Compound & Symmetry & Case & Method & Result & experimental value \\
\hline
RuCu$_2$Al$_6$ & No. 139 & biaxial ε$_∥$ = -1.5%, (001) plane & PBEsol & a 3.998 Å; unit-cell parameter c 17.84 Å; volumetric mass density 4.543 g/cm3; avg. NN distance r$_{NN}$ 2.483 Å; minimum first-shell distance around Ru 2.497 Å; longest Ru–X distance (X = first-shell neighbor) 2.497 Å & - \\
SnZrF$_6$ & - & nanosheet & PBE & a 6.707 Å; unit cell dimension b 7.146 Å; avg. NN distance r$_{NN}$ 2.083 Å; separation of the outermost nuclei along the surface normal 4.434 Å; minimum first-shell distance around Zr 2.052 Å; longest Zr–X distance (X = first-shell neighbor) 2.240 Å & - \\
In$_3$Ga$_2$P$_3$As$_2$ & No. 44 & biaxial ε$_∥$ = +0.75%, (010) plane & LDA & a 4.077 Å; unit cell dimension b 4.027 Å; unit-cell parameter c 29.01 Å; volumetric mass density 5.068 g/cm3; avg. NN distance r$_{NN}$ 2.458 Å; minimum first-shell distance around As 2.442 Å & - \\
9R-ZnS & R3m & - & PBEsol & a 3.786 Å; unit-cell parameter c 27.91 Å; volumetric mass density 4.204 g/cm3; avg. NN distance r$_{NN}$ 2.320 Å; minimum distance from Zn to any other atom 2.319 Å & a = 3.82, c = 28.08 Å (9R, hexagonal axes), density 4.13 g/cm³ (matraite (3R), calculated from cell for pure ZnS, X-ray) \\
DyEu$_2$In$_3$Pb$_2$ & No. 63 & - & PBE+U & a 10.37 Å; unit cell dimension b 8.423 Å; unit-cell parameter c 10.91 Å & - \\
ilmenite-type manganese metagermanate & No. 148 & - & PBEsol & a 5.008 Å; unit-cell parameter c 14.31 Å; volumetric mass density 5.626 g/cm3; avg. NN distance r$_{NN}$ 1.919 Å & a = 5.015, c = 14.324 Å (X-ray diffraction); MnGeO3 (orthopyroxene, Pbca): density 4.777 g/cm³ (calculated from lattice constants, X-ray diffraction) \\
GeSiO$_4$ & No. 9 & biaxial ε$_∥$ = +2%, (100) plane & r2SCAN & a 9.010 Å; unit cell dimension b 4.931 Å; unit-cell parameter c 8.949 Å; volumetric mass density 3.006 g/cm3; avg. NN distance r$_{NN}$ 1.633 Å; minimum first-shell distance around O 1.602 Å & - \\
MoPb2 & P6422 & - & PBEsol & a 5.434 Å; unit-cell parameter c 7.548 Å; volumetric mass density 13.17 g/cm3; avg. NN distance r$_{NN}$ 2.952 Å; minimum first-shell distance around Pb 2.952 Å; longest Pb–X distance (X = first-shell neighbor) 3.765 Å & - \\
stannite Cu2MnSnSe4 & I-42m & - & PBEsol & a 5.698 Å; unit-cell parameter c 11.29 Å; volumetric mass density 5.587 g/cm3; avg. NN distance r$_{NN}$ 2.426 Å; minimum first-shell distance around Sn 2.607 Å; longest Sn–X distance (X = first-shell neighbor) 2.607 Å & a = 5.762 Å (tetragonal), density 5.43 g/cm³ (tetragonal, X-ray density) \\
CrTiCN & No. 8 & 1.5 GPa & PBEsol & a 5.055 Å; unit cell dimension b 2.986 Å; unit-cell parameter c 5.034 Å; volumetric mass density 5.855 g/cm3; avg. NN distance r$_{NN}$ 2.048 Å; minimum first-shell distance around C 2.016 Å & - \\
CaAl$_2$HfO$_6$ & No. 44 & - & PBEsol & a 5.221 Å; unit cell dimension b 7.420 Å; unit-cell parameter c 5.148 Å; volumetric mass density 6.137 g/cm3; avg. NN distance r$_{NN}$ 1.940 Å; minimum first-shell distance around Hf 2.060 Å & - \\
Y$_2$ZrO$_5$ & No. 62 & under uniaxial strain of +1% in the [001] direction & PBEsol & a 10.57 Å; unit cell dimension b 3.690 Å; unit-cell parameter c 11.54 Å; volumetric mass density 5.151 g/cm3; avg. NN distance r$_{NN}$ 2.118 Å; minimum first-shell distance around O 1.955 Å & - \\
FeCo$_5$O$_8$ & No. 166 & - & PBE+U & a 5.810 Å; unit-cell parameter c 14.31 Å & - \\
Fe$_2$Co & No. 69 & biaxial ε$_∥$ = -1.5%, (010) plane & PBEsol & a 2.748 Å; unit cell dimension b 4.010 Å; unit-cell parameter c 11.69 Å; volumetric mass density 8.797 g/cm3; avg. NN distance r$_{NN}$ 2.378 Å; minimum first-shell distance around Co 2.378 Å & - \\
YBaCuFeO$_5$ & No. 99 & under uniaxial strain of +3% in the [001] direction & LDA & a 3.802 Å; unit-cell parameter c 7.582 Å; volumetric mass density 6.448 g/cm3; avg. NN distance r$_{NN}$ 2.039 Å; minimum first-shell distance around Fe 1.839 Å; longest Fe–X distance (X = first-shell neighbor) 1.940 Å & unstrained YBaCuFeO5 (oxygen-deficient perovskite, tetragonal, P4mm): a = 3.893 Å (neutron powder diffraction) \\
MgCd$_2$Zn$_2$S$_5$ & No. 160 & 4 GPa & PBE & a 3.926 Å; unit-cell parameter c 48.74 Å; volumetric mass density 4.136 g/cm3; avg. NN distance r$_{NN}$ 2.376 Å; minimum first-shell distance around S 2.307 Å; longest S–X distance (X = first-shell neighbor) 2.503 Å & - \\
Hf$_4$ZrC$_5$ & No. 166 & biaxial ε$_∥$ = -0.75%, (0001) plane & PBEsol & a 3.241 Å; unit-cell parameter c 40.17 Å; volumetric mass density 11.79 g/cm3; avg. NN distance r$_{NN}$ 2.298 Å; minimum first-shell distance around Hf 2.294 Å; longest Hf–X distance (X = first-shell neighbor) 2.298 Å & - \\
WSeTe & P3m1 & -2.4% biaxial strain in the (0001) plane & rev-vdW-DF2 & a 3.336 Å; unit-cell parameter c 27.69 Å; volumetric mass density 9.717 g/cm3; avg. NN distance r$_{NN}$ 2.611 Å; minimum first-shell distance around W 2.537 Å; longest W–X distance (X = first-shell neighbor) 2.714 Å & - \\
GaAlN$_2$ & No. 156 & ordered P3m1 structure with 50% unlike-atom pairs & PBEsol & a 3.146 Å; unit-cell parameter c 15.29 Å; volumetric mass density 4.739 g/cm3; avg. NN distance r$_{NN}$ 1.909 Å & - \\
WMoS2Se2 & P3m1 & - & PBE+D3(BJ) & a 3.213 Å; unit-cell parameter c 24.85 Å; volumetric mass density 7.503 g/cm3; avg. NN distance r$_{NN}$ 2.458 Å & - \\
Cu$_4$CdZnSn$_2$S$_8$ & No. 111 & - & PBEsol & a 5.452 Å; unit-cell parameter c 10.82 Å; volumetric mass density 4.780 g/cm3; avg. NN distance r$_{NN}$ 2.318 Å; minimum first-shell distance around Sn 2.446 Å; longest Sn–X distance (X = first-shell neighbor) 2.446 Å & - \\
Sm$_2$YCdZn$_4$ & No. 166 & under uniaxial strain of -3% in the [0001] direction & LDA & a 4.883 Å; unit-cell parameter c 23.29 Å; volumetric mass density 7.908 g/cm3; avg. NN distance r$_{NN}$ 2.868 Å; minimum first-shell distance around Y 2.918 Å; longest Y–X distance (X = first-shell neighbor) 3.003 Å & - \\
Cd$_2$HgTe$_3$ & No. 119 & biaxial ε$_∥$ = -0.8%, (001) plane & PBEsol & a 4.574 Å; unit-cell parameter c 19.61 Å; volumetric mass density 6.543 g/cm3; avg. NN distance r$_{NN}$ 2.809 Å; minimum first-shell distance around Hg 2.816 Å; longest Hg–X distance (X = first-shell neighbor) 2.816 Å & - \\
AlBN2 & Amm2 & - & PBE+D3(BJ) & a 6.725 Å; unit cell dimension b 2.760 Å; unit-cell parameter c 15.00 Å; volumetric mass density 2.355 g/cm3; avg. NN distance r$_{NN}$ 1.560 Å & - \\
Al$_3$Co$_2$Sm & No. 191 & (0001)-plane biaxial strain: +1% & PBEsol & a 5.436 Å; unit-cell parameter c 3.739 Å; volumetric mass density 6.059 g/cm3; avg. NN distance r$_{NN}$ 2.557 Å; minimum first-shell distance around Co 2.441 Å; longest Co–X distance (X = first-shell neighbor) 2.441 Å & - \\
GeSi$_3$O$_8$ & No. 5 & biaxial ε$_∥$ = -0.5%, (001) plane & PBE & a 7.170 Å; unit cell dimension b 7.167 Å; unit-cell parameter c 7.104 Å; volumetric mass density 2.592 g/cm3; avg. NN distance r$_{NN}$ 1.639 Å; minimum first-shell distance around Ge 1.753 Å & - \\
Ga$_3$PAsSb & No. 8 & - & PBEsol & a 13.43 Å; unit cell dimension b 4.056 Å; unit-cell parameter c 5.725 Å; volumetric mass density 5.140 g/cm3; avg. NN distance r$_{NN}$ 2.422 Å; interaxial angle β in the conventional cell 115.2 degrees & - \\
Ho$_2$CrAs$_2$ & No. 156 & - & PBE & a 4.317 Å; unit-cell parameter c 13.36 Å & - \\
ReMo$_3$S$_8$ & No. 25 & +1.5% uniaxial deformation along [010] & PBE+D3(BJ) & a 3.132 Å; unit cell dimension b 12.22 Å; unit-cell parameter c 5.448 Å; volumetric mass density 5.817 g/cm3; avg. NN distance r$_{NN}$ 2.394 Å; minimum first-shell distance around Mo 2.398 Å & - \\
ErFe5Al7 & Imm2, orthorhombic & - & PBE & a 5.007 Å; unit cell dimension b 8.636 Å; unit-cell parameter c 8.625 Å & - \\
Sn$_3$SiO$_8$ & No. 65 & under uniaxial strain of +1% in the [001] direction & PBE & a 6.579 Å; unit cell dimension b 6.604 Å; unit-cell parameter c 6.292 Å; volumetric mass density 6.223 g/cm3; avg. NN distance r$_{NN}$ 1.930 Å; minimum first-shell distance around O 1.845 Å & - \\
WMoO$_6$ & No. 11 & biaxial ε$_∥$ = -1%, (001) plane & rVV10 & a 3.835 Å; unit cell dimension b 3.707 Å; unit-cell parameter c 14.43 Å; volumetric mass density 6.083 g/cm3; avg. NN distance r$_{NN}$ 1.789 Å; minimum first-shell distance around Mo 1.690 Å & - \\